Simulation summary

an estimate of Eu²⁺'s light (r²SCAN+U ΔSCF and a learned potential's force constants) predicts that BF4Rb in P42/nmc, No. 137 has an estimated Eu²⁺ emission bandwidth at 300 K of 190 meV. an estimate of Eu²⁺'s light (r²SCAN+U ΔSCF and a learned potential's force constants) predicts that BF4K in I41/a, No. 88 has an estimated Eu²⁺ emission bandwidth at 300 K of 199 meV.